crystal, space group, system, observed, theory, remark, result
Cs2SrF4, I4/mmm, at 4 GPa, -, DSH, -, computed band gap 11.44 eV
Zr3PtRh2Zn3, P-62m, -, -, TM, -, density of states within about 0.2 eV of the Fermi level 0.715 states/eV per atom
TaTiVN3, P-6, -, -, SevenNet-0 (machine-learned potential), -, bulk modulus 263 GPa
ZrSnTe, P4/nmm, -, -, OFR2, doubtful, density of states within about 0.2 eV of the Fermi level 0.202 states/eV per atom
Y2InBiO7, Ama2, -, -, DFT (LDA), doubtful: it includes the strain energy of another functional's geometry, formation energy -2.64 eV per atom
plumbous chloride, P21/m, -, -, SevenNet-l3i5 (machine-learned potential), without LO-TO splitting, highest zone-center phonon frequency 181 cm⁻¹
Be2V, P63/mmc, fixed Be2Mo cell, -, DFT (LDA), -, density of states within about 0.4 eV of the Fermi level 0.870 states/eV per atom
Sr2Rh, Fm-3m, -, -, RPA@PBEsol, doubtful: it includes the strain energy of another functional's geometry, formation energy -0.06 eV per atom
aluminium monotelluride, R3m, at a pressure of 2 GPa, -, PET-MAD-S 1.6+D3(BJ) (machine-learned potential), -, mean lattice thermal conductivity at 300 K 13.60 W/(m K); lattice thermal conductivity across the c axis at 300 K 18.78 W/(m K); lattice thermal conductivity along the c axis at 300 K 3.249 W/(m K); mean lattice thermal conductivity at 300 K with a single isotope of each element 15.15 W/(m K)
SrPdCd, P-6m2, -, -, DFT (r2SCAN), -, density 6.412 g/cm³; mean distance to the nearest neighbour 2.940 Å; lattice constant a 4.680 Å; lattice constant c 4.184 Å; mean distance from the Cd site to its 3 nearest neighbours 2.702 Å
ordered Ga0.5Al0.5S, Pnma, -, -, PET-OMat-S (machine-learned potential), -, bulk modulus 22 GPa
Mn2FeZn, P4/mmm, -, -, hybrid DFT (HSE06), doubtful: it relaxed to a cell whose proportions differ from the given one's by over 8%, bulk modulus 87 GPa
Zr2InS, R3m, -, -, DFT (r2SCAN), -, formation energy -1.05 eV per atom
AgCuGa2Te3S, Cm, biaxially strained by +3% in the (001) plane, -, PET-MAD-S 1.6+D3(BJ) (machine-learned potential), -, "energy relative to the unstrained cell 8.566 meV/atom; mean in-plane stress, positive in tension 1.720 GPa"
V2TiMoSi4, Pm, -, -, MACE-MPA-0 (machine-learned potential), -, volume 13.6 Å³ per atom
Mg2Si, Fm-3m, -, -, SevenNet-0+D3(BJ) (machine-learned potential), -, lowest optical phonon at the zone centre (negative if imaginary) 220.9 cm⁻¹
ordered NiSn1.25Ge0.75, P-43m, uniaxial [001] strain of +0.8%, -, DFT (r2SCAN), -, density 7.874 g/cm³; mean distance to the nearest neighbour 2.602 Å; shortest distance from Sn to its first shell of neighbours 2.571 Å; longest distance from Sn to its first shell of neighbours 2.662 Å; mean transverse strain -0.224 %
Ba2BeN2, I4/mmm, uniaxial [100] strain of +0.75%, -, PBEsol+D3(BJ), doubtful, mean electronic relative permittivity 6.848; long-wavelength refractive index (mean over directions) 2.617
MgZn4SeTe4, Imm2, +1.2% uniaxial strain along [001], -, DFT (PBEsol), -, volume 27.8 Å³ per atom
Tl2HSI, P4mm, -, -, DFT (LDA), -, formation energy -0.47 eV per atom
palladium(IV) oxide, P-3m1, -, -, DFT (LDA), doubtful: it relaxed to a cell whose proportions differ from the given one's by over 8%, lowest optical phonon at the zone centre (negative if imaginary) 509.5 cm⁻¹; mean electronic relative permittivity 11.69; long-wavelength refractive index (mean over directions) 3.418
ZrSi3C4, R3m, -, -, DFT (r2SCAN), -, hole mass (harmonic mean over directions) 0.713 m_e
Lu2CuAl3, Cm, -, -, DFT (r2SCAN), -, volume 19.0 Å³ per atom
NiBi2, C2/m, at a pressure of 0.5 GPa, -, PET-OMAD-S (machine-learned potential), -, volume 22.9 Å³ per atom
BaKAuF6, C2, -, -, HSE03, -, lowest optical phonon at the zone centre (negative if imaginary) -37.39 cm⁻¹
ordered Mg0.25Zn0.75S0.75Se0.25, Amm2, biaxially strained by -1% in the (001) plane, -, DFT (LDA), -, volume 20.2 Å³ per atom
Sr4Ag, Pm-3m, -, -, WC, -, shear modulus (Hill average) 10.61 GPa; elastic constant C44 8.30 GPa; transverse speed of sound in a polycrystal 1.743 km/s
WC-type niobium(III) nitride, P-6m2, uniaxial [11-20] strain of -1%, unstrained NbN (P-6m2): volume = 10.44 Å³/atom (diffraction), DFT (r2SCAN), -, volume 10.8 Å³ per atom
yttrium indate, R3c, -, -, WC, doubtful: it includes the strain energy of another functional's geometry, energy of mixing from In2O3 and Y2O3 in the R-3c structure 12.68 meV/atom
Sr2In2O5, I-42m, fixed Ba2In2O5 cell, -, GW (G0W0@r2SCAN), -, computed smallest direct gap 2.924 eV
TiNb2C2, Immm, -, -, DFT (PBEsol), -, density of states within about 0.2 eV of the Fermi level 0.476 states/eV per atom; shear modulus (Hill average) 122.1 GPa; Young's modulus (Hill average) 308.3 GPa; Poisson's ratio (Hill average) 0.262; longitudinal speed of sound in a polycrystal 7.473 km/s; transverse speed of sound in a polycrystal 4.242 km/s
TaV3Ga2C2, P3m1, -, -, DFT (LDA), -, density of states within about 0.2 eV of the Fermi level 0.536 states/eV per atom